Calculated properties

## Sc4AlInN6 (C2/m, no. 12), -1% uniaxial strain parallel to [010]
PBEsol results
longest distance from N to its first shell of neighbours: 2.402 Å
mean transverse strain: 0.211 %

## Ca2GaTaO6 (I4/m, no. 87), same cell size and shape as Sr2GaTaO6
PBEsol results
remark: without LO-TO splitting
highest zone-center phonon: 791 cm⁻¹

## Sc2AlN3 (I4/mmm, no. 139), +3% uniaxial strain parallel to [110]
optB86b-vdW results
energy relative to the unstrained cell: 8.882 meV/atom
uniaxial stress, positive in tension: 8.744 GPa

## CaSn (Cmcm, no. 63)
PBE results
lattice constant a: 4.816 Å
lattice constant b: 11.61 Å
lattice constant c: 4.392 Å
density: 4.296 g/cm³
mean distance to the nearest neighbour: 3.107 Å
shortest distance from Ca to its first shell of neighbours: 3.260 Å
measured: a = 4.81, b = 11.54, c = 4.35 Å (base-centered orthorhombic Cmcm, single crystal, single-crystal X-ray diffraction, on the paper's own axes)

## pyrite-type RuS2 (Pa-3), at 3 GPa
r²SCAN results
electron effective mass: 0.36 electron masses

## Nb3Ru2Al3 (Pmm2, no. 25)
PBE results
formation energy: -0.3 eV per atom

## PdSi (F-43m, no. 216)
PBE results
density: 5.503 g/cm³
mean distance to the nearest neighbour: 2.362 Å
lattice constant a: 5.455 Å
shortest distance from Pd to another atom: 2.362 Å
measured: PdSi (Pnma): density 7.69 g/cm³

## CdHgSe2 (P3m1, no. 156), +1.2% uniaxial strain parallel to [1-100]
PBE results
energy relative to the unstrained cell: 0.427 meV/atom
uniaxial stress, positive in tension: 0.454 GPa

## KMgBi (P4/nmm, no. 129), [100], [001] shear strain component = +2.25%
r2SCAN0 results
calculated smallest direct gap: 1.870 eV
measured: unstrained KMgBi (P4/nmm): band gap 0.02 eV (single crystal, 5.2 K, scanning tunnelling spectroscopy)

## SrCaTi2O6 (Fm-3m, no. 225)
PBEsol results
remark: doubtful
hole mass (harmonic mean over directions): 1.126 m_e

## kesterite-type Cu2ZnSnS4, +4.5% axial strain along [100] at fixed cross-section
PBE results
mean distance to the nearest neighbour: 2.381 Å
shortest distance from Zn to its first shell of neighbours: 2.403 Å
longest distance from Zn to its first shell of neighbours: 2.405 Å

## 2H-InAs, biaxial ε∥ = -2%, (0001) plane
PBE results
lowest optical phonon at the zone centre (negative if imaginary): 37.31 cm⁻¹